Simulation summary

crystal  space group  case  experiment  method  remark  result
PtHg2Zn3  P4/mmm  -  -  r2SCAN+SOC  -  cell volume per atom 16.9 Å³ per atom
CdHgZn2S4  Cm  -1.5% uniaxial strain along [010]  -  AM05  -  theoretical minimum direct band gap 0.912 eV
In2Ga3P3TeSe2  Pmm2  -  -  HSE06  doubtful: it includes the strain energy of another functional's geometry  alloy formation enthalpy from the Pmm2 parent compounds In2Ga3P3Se3 and In2Ga3P3Te3 -7.765 meV atom⁻¹
alpha′-Ag3In  Pm-3m  -1% uniaxial strain along [111]  unstrained Ag3In (Pm-3m): volume = 17.79 Å³/atom (diffraction)  HISS  doubtful: the k-mesh, or the interpolation on it, may be too coarse  cell volume per atom 18.5 Å³ per atom
CuSb2Te2Tl3  P-4m2, No. 115  in the unit cell of CuIn3Sb2Te2  -  HISS  -  theoretical band-gap energy 0.00 eV
Co2Ge2HfZn  P-3m1, No. 164  -  -  PBEsol  -  lowest optical-branch frequency at the BZ center (negative for an imaginary mode) 108.3 cm^-1; ab-plane electron-phonon resistivity at 300 K 44.92 micro-ohm cm; c-axis electron-phonon resistivity at 300 K 50.52 micro-ohm cm; electron-phonon interaction constant lambda 0.664; electron mean free path (EMFP) at 300 K 2.977 nm
CuIr3  Cmmm, No. 65  under uniaxial strain of -2.4% in the [100] direction  -  optB88-vdW  -  DOS near EF (about ±0.2 eV) 1.497 states/eV per atom; mean Fermi velocity ⟨vF⟩ 3.358 10⁵ m/s; E_strained − E_unstrained 8.300 meV atom⁻¹; uniaxial stress σ (positive in tension) -8.426 GPa
B2Ga2N3Sb  R3m, No. 160  -  -  MACE-MPA-0 (machine-learned potential)  without LO-TO splitting  highest optical phonon frequency at Γ 1019 cm^-1
InN2STi4  P-6m2, No. 187  -  -  MS0  -  DOS near EF (about ±0.2 eV) 0.515 states/eV per atom
BeCdSe2  I-42d, No. 122  -  -  PBEsol  -  static k value 10.0
Cd2S4Si  I-42m, No. 121  ε = +3% along [100], all other strain components zero  -  r2SCAN+D4  -  ⟨ε∞⟩ 4.805; n_avg (long-wavelength limit, mean over directions) 2.192
RuPdGaAl  F-43m  -  -  PBEsol  -  ρ(300 K) 10.0 micro-ohm cm
ordered Mg0.25Cd0.75Se  Pmm2, No. 25  -  -  HSE06  -  theoretical minimum direct band gap 1.948 eV
Cl6MnRbSc  P312, No. 149  -  -  r2SCAN+rVV10  -  largest local magnetic moment (spin contribution) 4.558 Bohr magnetons
CdIn6W3Zn2  Fmmm, No. 69  -  -  WC  doubtful: it includes the strain energy of another functional's geometry  formation energy 0.41 eV/atom
AsO10PTa2  P-4m2, No. 115  -  -  r2SCAN+D3(BJ)  -  ⟨ε∞⟩ 3.846; n_avg (long-wavelength limit, mean over directions) 1.961; ne − no 0.048
Au3Sn4  C2/m, No. 12  -  -  HSE06  -  compression modulus 77 GPa
As7Ga2In5  I-4m2, No. 119  -  -  r2SCAN+D3(BJ)  doubtful: the gap is so narrow that the bands may be inverted  harmonic mean of the directional hole effective masses 0.051 m0
F6InTa  Fm-3m, No. 225  -  -  PBEsol  without LO-TO splitting  highest optical phonon frequency at Γ 678 cm^-1
HfO2  P42/nmc, No. 137  external pressure of 2.5 GPa  HfO2 (phase not stated) at ambient pressure: refractive index = 2.122 (at 589 nm)  HSE06+BSE  -  refractive index at λ = 589 nm from the Bethe–Salpeter equation 2.298
rhombohedral Al4C3  R-3m, No. 166  under uniaxial strain of -2.4% in the [11-20] direction  Al4C3 (R-3m): highest zone-centre phonon = 864 cm⁻¹ (the highest of six Raman-active modes, at room temperature, by Raman spectroscopy, on a powder)  r2SCAN  without LO-TO splitting  highest optical phonon frequency at Γ 885 cm^-1
Al3As6Ga2In  P3m1, No. 156  (0001) plane strained biaxially by +3%  -  r2SCAN  -  E_strained − E_unstrained 20.53 meV atom⁻¹; direction-averaged in-plane stress σip (positive for tension) 4.386 GPa
rutile GeO2  P42/mnm, No. 136  [001]–[100] shear strain: +3.6%  -  rigid-ion Morse (force field)  -  lowest optical-branch frequency at the BZ center (negative for an imaginary mode) 210.9 cm^-1
CaO3Zn2  P63mc, No. 186  -  -  PBEsol  without LO-TO splitting  highest optical phonon frequency at Γ 601 cm^-1
ordered Si0.5Ge0.25Sn0.25  R3m, No. 160  -  -  WC  -  DOS near EF (about ±0.2 eV) 0.083 states/eV per atom
Al5C3N  P63mc, No. 186  under uniaxial strain of -0.5% in the [11-20] direction  unstrained Al5C3N (P63mc): volume = 11.22 Å³/atom (diffraction)  vdW-DF3-opt2  -  cell volume per atom 11.5 Å³ per atom
Cu2S2Se2SiZn  Fmm2, No. 42  -  -  SevenNet-l3i5 (machine-learned potential)  -  cell volume per atom 20.0 Å³ per atom
Al2GaInN3P  Pm, No. 6  -  -  r2SCAN  -  lowest optical-branch frequency at the BZ center (negative for an imaginary mode) 50.80 cm^-1
CaLa2Hg3  P4/mmm  -  -  r2SCAN  -  unit-cell edge length a 3.847 Å; c-axis lattice parameter 11.65 Å; density 8.858 g/cm^3; average nearest-neighbour interatomic distance 3.334 Å
Al2MgTe4  P4/nbm, No. 125  -  -  PBEsol  doubtful: the gap is so narrow that the bands may be crossed or inverted  theoretical minimum direct band gap 0.085 eV
BaKNaSn  F-43m, No. 216  -  -  HSE06  -  theoretical minimum direct band gap 1.171 eV
Nb2MoZn  P4/mmm  -2.25% uniaxial strain along [110], other dimensions held  -  PBEsol+SOC  -  theoretical band-gap energy 0.00 eV